Calculated properties

HSE predicts that Cd1 Mg4 S1 Se4 (No. 44) has a calculated E_g (direct) of 3.277 eV.

sX-LDA gives Sc2 Se2 Te1 (No. 166) a calculated E_g (direct) of 2.222 eV.

DFT-LDA predicts that Al2 Cu1 I1 Se3 (No. 8) has a calculated E_g (direct) of 1.169 eV.

DFT-LDA gives Cd1 Cu2 Ge1 S2 Se2 (No. 42) (remark: doubtful: the gap is so narrow that the bands may be crossed or inverted) a calculated E_g (direct) of 0.113 eV.

optB88-vdW predicts that cubic double perovskite Sr₂AlNbO₆ has a calculated E_g (direct) of 2.924 eV.

HSE12s gives Zn7Se4S2Te (Cm) (+1.8% shear strain between [001] and [010]) a calculated E_g (direct) of 1.977 eV.

DD-RSH-CAM gives rhombohedral Ba₂BiSbO₆ (-1% biaxial strain in the (0001) plane) a calculated E_g (direct) of 4.912 eV.

QSGW predicts that ordered Sc₀.₇₅Al₀.₂₅N (No. 221) (at 5 GPa) has a calculated E_g (direct) of 1.474 eV.

GGA-PBEsol gives Br2 O2 Sr2 Zn1 (No. 12) (+1% biaxial strain in the (100) plane) a calculated E_g (direct) of 3.704 eV.

HSE predicts that BaSrO4 (Cmmm) (+1% biaxial strain in the (100) plane, other dimensions held) has a calculated E_g (direct) of 4.230 eV.

MGGAC predicts that hexagonal Ga₂S₃ (-2% biaxial strain in the (0001) plane) has a calculated E_g (direct) of 3.000 eV. When unstrained Ga2S3 (Cc) is measured, the band gap is 3.4 eV.

DD-r2SCANH predicts that MgO2 (Pa-3) (-3% uniaxial strain along [001]) has a calculated E_g (direct) of 9.082 eV. Experimentally, MgO2 (Pa-3) has an optical gap of 4.41 eV (nanostructure, UV-Vis absorption).

HSE gives Cs1 P1 S1 Se2 (No. 71) (+1.6% uniaxial strain along [100]) a calculated E_g (direct) of 2.462 eV, a total energy per atom referenced to zero strain of 0.493 meV per atom and a longitudinal stress in uniaxial tension (+) or compression (−) of 0.265 GPa.

r2SCAN+D3(BJ) gives H1 Rh1 S2 (No. 31) (-2% biaxial strain in the (010) plane) a calculated E_g (direct) of 0.741 eV.

HSE gives Hg3 S5 Sn1 Zn1 (No. 160) a calculated E_g (direct) of 0.858 eV and a hole effective mass m_h* harmonically averaged over directions of 0.330 m₀.

PBE0 gives stannite Cu₂CdGeTe₄ a calculated E_g (direct) of 1.273 eV.

TASK predicts that anatase TiO₂ (No. 141) (-2% biaxial strain in the (100) plane) has a calculated E_g (direct) of 3.318 eV. As measured, unstrained TiO2 (anatase, I41/amd) has a smallest direct gap of 3.98 eV (experiment quoted from earlier work).

HISS gives Ca2 O7 Zn5 (No. 160) a calculated E_g (direct) of 3.232 eV.

DFT-LDA gives C1 Si1 (No. 187) (-1% uniaxial strain along [0001]) a calculated E_g (direct) of 1.746 eV. Measurements on unstrained C1 Si1 (3C, F-43m) find a smallest direct gap of 6.0 eV (298 K).

DD-r2SCANH predicts that Li2 Se4 Sn1 Th1 (No. 10) (-1% biaxial strain in the (001) plane) has a calculated E_g (direct) of 1.737 eV.

PBEsol+D3(BJ) predicts that Br6 Hg1 In1 Rb1 (No. 149) has a calculated E_g (direct) of 2.096 eV.

HSE gives ordered Ca₀.₂₅Sr₀.₇₅S (No. 65) a calculated E_g (direct) of 3.439 eV.

GGA-PBEsol predicts that As2 O6 Sr1 (No. 12) has a calculated E_g (direct) of 2.630 eV.

HSE gives O3 W1 (No. 57) (-1.5% uniaxial strain along [100]) a calculated E_g (direct) of 2.747 eV. When unstrained O3 W1 (P21/c) is measured, the smallest direct gap is 3.5 eV (direct optical gap, photoelectrochemical).